Compound  Symmetry  experiment  Functional  Result
palladseite (Pd₁₇Se₁₅)  -  volume = 18.64 Å³/atom (diffraction)  r2SCAN  volume 19.1 Å³/atom
Al₂TaMo₂N₆  Cmcm, No. 63  -  r2SCAN  density 7.80 g/cm³; energy above competing phases 93 meV/atom; cohesive energy 6.05 eV/atom; states at Fermi level 0.19 per eV per atom